Calculated properties

With PBEsol, we obtain for Ti4GaC2Se (space group P-6m2, No. 187) a calculated band-gap energy of 0.00 eV.
Calculations on ilmenite-type zinc metastannate (space group R-3, No. 148) (under uniaxial strain of -3% in the [0001] direction, other dimensions fixed) with TASK yield a calculated band-gap energy of 3.24 eV. As measured, unstrained ZnSnO3 (R-3) has an optical gap of 3.7 eV (at an unstated temperature, by optical absorption).
Calculations on V8CrMn (space group C2/m) with HSE06 yield a calculated band-gap energy of 0.00 eV.
Calculations on MgZrFeGe2 (space group C2/m, No. 12) with rev-vdW-DF2 yield a calculated band-gap energy of 0.00 eV.
With rVV10, we obtain for Pb4Cd2O4BrCl3 (space group P1) (-0.75% biaxial strain in the (010) plane) a calculated band-gap energy of 2.20 eV.
With r2SCAN0, we obtain for AgAlO2 (space group P63/mmc) (+2.25% shear strain between [0001] and [11-20]) a calculated band-gap energy of 3.94 eV. In the lab, unstrained AgAlO2 (β, cristobalite type) shows a band gap of 2.95 eV.
Calculations on Sn2Ge3C (space group P3m1) with PBEsol yield a calculated band-gap energy of 0.00 eV.
Calculations on KErS2 (space group P63/mmc, No. 194) with HSE06 yield a calculated band-gap energy of 3.22 eV.
Calculations on SnPbGe2 (space group Pmc21, No. 26) with AM05 yield a calculated band-gap energy of 0.00 eV.
With HSE06, we obtain for ZrGe2 (space group I4/mmm) a calculated band-gap energy of 0.00 eV. In experiments on ZrGe2 (oC12 (ZrSi2), Cmcm), the band gap is 0 eV (a metal, no gap).
Calculations on α-silver antimony sulfide (space group C2/c, No. 15) (-2.4% isotropic strain within the (100) plane) with HSE06@PBE yield a calculated band-gap energy of 2.09 eV. Measurements on unstrained AgSbS2 (miargyrite, C2/c) find a band gap of 1.7 eV.
Calculations on Ba2Pd3O5 (space group Cmmm, No. 65) (under 20 GPa pressure) with HSE06 (remark: doubtful) yield a calculated band-gap energy of 0.62 eV.
Calculations on CuGaTeS (space group Cc, No. 9) with GLLB-SC yield a calculated band-gap energy of 1.45 eV.
With HSE06, we obtain for Al5SiTe4 (space group I4/m) a calculated band-gap energy of 0.00 eV.
With r2SCAN-L, we obtain for SiPdGe (space group Pnma, No. 62) a calculated band-gap energy of 0.00 eV.
With HSE06, we obtain for Ga2AlP3 (space group F222) a calculated band-gap energy of 0.00 eV.